{"formula": "tetragonal TiTaCo6", "sg": "No. 123", "case": "+1.5% uniaxial strain along [100]", "xc": "SevenNet-0 (machine-learned potential)", "V/N [Å^3/atom]": 12}
{"formula": "trigonal In2NP", "sg": "No. 164", "xc": "rev-vdW-DF2", "crystal density [g/cm^3]": 6.708, "mean nearest-neighbor separation [Å]": 2.506, "unit cell dimension a [Å]": 3.430, "unit-cell parameter c [Å]": 6.672, "mean In-site bond distance (CN = 3) [Å]": 2.414}
{"formula": "orthorhombic CdZnSiO4", "sg": "No. 26", "xc": "CHGNet 0.3.0 (machine-learned potential)", "remark": "without LO-TO splitting", "highest-frequency Γ mode without LO–TO splitting [cm⁻¹]": 715}
{"formula": "tetragonal InGaS2", "sg": "No. 123", "xc": "GGA-PBEsol", "V/N [Å^3/atom]": 20}
{"formula": "rhombohedral Ca3WO6", "sg": "No. 148", "xc": "GGA-PBEsol", "electron band mass [m0]": 1.54}
{"formula": "rhombohedral In4P2AsSb", "sg": "No. 160", "xc": "MACE-MPA-0+D3(BJ) (machine-learned potential)", "heat of formation [eV atom⁻¹]": -0.1}
{"formula": "tetragonal GeSi5N8", "sg": "No. 82", "case": "+0.8% biaxial strain in the (001) plane", "xc": "GGA-PBEsol", "electron band mass [m0]": 0.62}
{"formula": "rhombohedral HfZrC2", "sg": "No. 166", "case": "-0.5% biaxial strain in the (0001) plane", "xc": "PET-OMAD-S (machine-learned potential)", "strain energy per atom [meV per atom]": 0.779, "average in-plane stress (σ_xx + σ_yy)/2 (tensile > 0) [GPa]": -2.048}
{"formula": "tetragonal WMoO6", "sg": "No. 85", "case": "+2.4% biaxial strain in the (001) plane", "xc": "GGA-PBEsol", "remark": "doubtful", "strain energy per atom [meV per atom]": 4.987}
{"formula": "hexagonal Ba3N", "sg": "No. 193", "case": "-1% uniaxial strain along [0001]", "xc": "GGA-PBE", "mean ε_trans [%]": 0.013}
{"formula": "tetragonal CaHg2Sb2", "sg": "No. 139", "case": "at 4 GPa", "xc": "PBE+D3", "V/N [Å^3/atom]": 26}
{"formula": "rhombohedral Hg6ZnSeTe6", "sg": "No. 160", "xc": "PET-OMAD-S (machine-learned potential)", "V/N [Å^3/atom]": 33}
{"formula": "cubic InAlC", "sg": "No. 216", "xc": "MACE-MPA-0 (machine-learned potential)", "V/N [Å^3/atom]": 16}
{"formula": "orthorhombic WMo3S8", "sg": "No. 25", "case": "+2% biaxial strain in the (010) plane", "xc": "GFN1-xTB (tight binding)", "remark": "doubtful: it relaxed to a cell whose proportions differ from the given one's by over 8%", "theoretical smallest direct gap [eV]": 1.037}
{"formula": "rhombohedral CsLiTaNbO6", "sg": "No. 160", "xc": "GGA-PBEsol", "harmonic average of the effective mass of holes over crystal directions [m0]": 1.645}
{"formula": "orthorhombic BaSrTi2O6", "sg": "No. 25", "case": "at 3 GPa", "xc": "GGA-PBEsol", "maximum first-shell bond length around barium [Å]": 2.836, "relative volume variation [%]": -1.876}
{"formula": "GeSiO4", "sg": "P-6m2", "case": "at 4 GPa", "xc": "r²SCAN", "unit cell dimension a [Å]": 5.366, "unit-cell parameter c [Å]": 8.758, "crystal density [g/cm^3]": 2.504, "mean nearest-neighbor separation [Å]": 1.616, "shortest bond length from Ge to its first coordination sphere [Å]": 1.696, "maximum first-shell bond length around germanium [Å]": 1.697}
{"formula": "WCr3O8", "sg": "Pm", "xc": "GGA-PBEsol", "remark": "doubtful: it includes the strain energy of another functional's geometry", "heat of formation [eV atom⁻¹]": -2.0}
{"formula": "W3MoS8", "case": "sheet", "xc": "HSE06@PBE", "electron affinity [eV]": 3.5}
{"formula": "trigonal SnSi5", "sg": "No. 156", "case": "+0.5% biaxial strain in the (0001) plane", "xc": "DFT-LDA", "V/N [Å^3/atom]": 22}
{"formula": "orthorhombic Ni4SiGe3", "sg": "No. 31", "case": "-3% uniaxial strain along [001]", "xc": "PET-OMat-S (machine-learned potential)", "V/N [Å^3/atom]": 13}
{"formula": "SiGe5N8", "sg": "I-4", "xc": "GGA-PBEsol", "unit cell dimension a [Å]": 6.798, "unit-cell parameter c [Å]": 6.741, "crystal density [g/cm^3]": 5.365, "mean nearest-neighbor separation [Å]": 1.815, "shortest bond length from Ge to its first coordination sphere [Å]": 1.843, "maximum first-shell bond length around germanium [Å]": 1.872}
{"formula": "monoclinic ScInAlN3", "sg": "No. 8", "case": "Cm order with 29% unlike pairs", "xc": "GGA-PBE", "harmonic average of the effective mass of holes over crystal directions [m0]": 0.643, "energy relative to the Cc ordering [meV per atom]": -1.232}
{"formula": "β-GaN", "measured": "Knoop hardness 1830 kgf/mm² (zincblende); GaN (P63mc): Poisson's ratio 0.183 (298 K), longitudinal speed of sound 7.799 km/s (single crystal, average of measured single-crystal elastic constants), transverse speed of sound 4.44 km/s (from the single-crystal elastic constants); GaN (wurtzite, P63mc): Debye temperature 600 K", "xc": "r²SCAN+rVV10", "VRH Poisson's ratio": 0.284, "estimated Vickers hardness (empirical correlation) [GPa]": 14.81, "longitudinal sound speed in the polycrystalline material [km/s]": 7.295, "aggregate shear-wave velocity V_S [km/s]": 4.004, "Debye temperature (elastic) [K]": 591.1}
{"formula": "NaNO2", "sg": "Imm2", "case": "+1.6% uniaxial strain along [010], other dimensions held", "xc": "GGA-PBEsol", "strain energy per atom [meV per atom]": 0.431, "σ_uniaxial (tensile > 0) [GPa]": 0.984}
{"formula": "trigonal AgCuIn", "sg": "No. 156", "xc": "GGA-PBE", "DOS within ~0.2 eV of E_F [states/eV per atom]": 0.250}
{"formula": "hexagonal NbCu", "sg": "No. 187", "xc": "GGA-PBE", "DOS within ~0.2 eV of E_F [states/eV per atom]": 0.837, "Fermi-surface average of v_F [10⁵ m/s]": 4.814, "elastic stiffness constant C11 [GPa]": 168.0, "elastic stiffness constant C12 [GPa]": 210.0, "elastic stiffness constant C13 [GPa]": 85.42, "elastic stiffness constant C33 [GPa]": 252.7}
{"formula": "rhombohedral Li5NCl2", "sg": "No. 166", "case": "at 6 GPa", "xc": "revPBE", "theoretical smallest direct gap [eV]": 2.723}
{"formula": "alpha-quartz SiO2", "sg": "No. 154", "case": "+3% uniaxial strain along [1-100]", "measured": "unstrained SiO2 (P3221): volume 12.55 Å³/atom (diffraction)", "xc": "r²SCAN", "V/N [Å^3/atom]": 13}
{"formula": "simple cubic Sn", "xc": "GGA-PBEsol", "Fermi-surface average of v_F [10⁵ m/s]": 13.35}
{"formula": "3R-WS2", "sg": "No. 160", "case": "at 0.5 GPa", "measured": "WS2 (P63/mmc) at ambient pressure: highest zone-centre phonon 438.3 cm⁻¹ (powder, 300 K, infrared reflectance)", "xc": "PET-OMAD-S+D3(BJ) (machine-learned potential)", "remark": "without LO-TO splitting", "highest-frequency Γ mode without LO–TO splitting [cm⁻¹]": 435}
{"formula": "cubic perovskite PbHfO3", "xc": "GLLB-SC", "harmonic average of the effective mass of holes over crystal directions [m0]": 0.603}